DFT results

According to PBEsol, W4Mo3 (Fmmm) (+0.5% biaxial strain in the (001) plane) has a volume of 16 Å³ per atom.
As measured, RbCl (Fm-3m) has a highest zone-centre phonon of 118 cm⁻¹ (film, far-infrared transmission). At the RPBE level, rock-salt RbCl (Fm-3m) (remark: without LO-TO splitting) shows a highest zone-center phonon of 84 cm⁻¹.